Simulation summary

crystal  symmetry  case  theory  remark  result  measured
ordered MgSn₀.₅Si₀.₅P₂  Pc, #7  -  r2SCAN+rVV10  -  volume 23 Å³/atom  -
(0001)-oriented Zr₂C surface  P3̄m1, #164  -  r2SCAN meta-GGA  -  surface energy 1.4 J/m2  -
CaY11Rh6Pt30  P-3m1  -  r2SCAN meta-GGA  -  bulk modulus 181 GPa  -
(100)-oriented Ta₆C₅ surface  Cmmm, #65  -  r2SCAN meta-GGA  -  surface energy 1.9 J/m2  -
(001)-oriented Ac₃Cu₄Ge₄ surface  Immm, #71  -  r2SCAN meta-GGA  -  surface energy 1.1 J/m2  -
SrAl₁₂Sb₆Se₁₀  I4̄3m, #217  -  G₀W₀@r2SCAN  -  computed band gap by G0W0 2.74 eV  -
(101̄0)-oriented Ho₃Er₃Ta₄B₂₀ surface  P6/mmm, #191  -  DFT-LDA  -  surface energy 3.6 J/m2  -
Sc3Ti5N5  C2/m  -  r2SCAN meta-GGA  -  formation energy -1.6 eV/atom  -
Co₆B₂As  Immm, #71  -  r2SCAN meta-GGA  -  volume 10 Å³/atom  -
Mg3HgB6O13  R3m  -  r2SCAN meta-GGA  -  computed band gap 3.5 eV  -
RbCu₁₀MnSb₄S₁₂Cl  Fmm2, #42  -  HSE06 hybrid DFT  -  computed least direct gap 2.03 eV; density 4.56 g/cm³; energy above competing phases 101 meV/atom  -
Ca₆BiGe₈O₂₄  C2, #5  -  HSE06 hybrid DFT  -  formation energy -2.1 eV/atom  -
Li₂ZnSe₂  P4̄m2, #115  -  the study of doping limits (r2SCAN+rVV10, against HSE06's band edges)  -  p-type doping limit above the valence-band top 0.59 eV; n-type doping limit below the conduction-band bottom 0.95 eV; lower doping limit 0.59 eV  -
OsPd₁₂Pt₁₂Cu₇  Pm3̄m, #221  -  revTPSS  -  density 15.71 g/cm³; states at Fermi level 1.19 per eV per atom  -
marcasite FeTe₂  Pnnm, #58  -  r2SCAN meta-GGA  -  volume 21 Å³/atom  volume = 21.44 Å³/atom (diffraction)
(150)-oriented Zr₃ZnO surface  Cmcm, #63  -  r2SCAN meta-GGA  -  surface energy 1.8 J/m2  -
Gd16AgCu15O48  C2/m  -  HSE06 hybrid DFT  -  density 8.18 g/cm³; energy above competing phases 136 meV/atom  -
NaSc5N5  P4/mmm  -  r2SCAN meta-GGA  the magnetic order is undecided  net magnetic moment 0.1 μB/atom  -
CsCa2La2BiFe2TiO12  P-1  -  r2SCAN meta-GGA  -  density 5.65 g/cm³; energy above competing phases 32 meV/atom; cohesive energy 5.71 eV/atom  -
Ba₂CaBeO₄  P2₁/c, #14  -  r2SCAN+rVV10  -  net magnetic moment 0.0 μB/atom  -
Ba2Pd3Ag8Cd6  R-3m  (01-11) surface  r2SCAN meta-GGA  -  surface energy 0.8 J/m2  -
Hf₃GaPb₂B₃  P321, #150  -  DFT (PBEsol)  -  shear modulus 81 GPa; Young's modulus 200 GPa  -
BiSbP₆  P2₁3, #198  -  r2SCAN meta-GGA  -  volume 35 Å³/atom  -
KMgH2(BH4)  Cmcm  -  r2SCAN meta-GGA  -  bulk modulus 16 GPa  -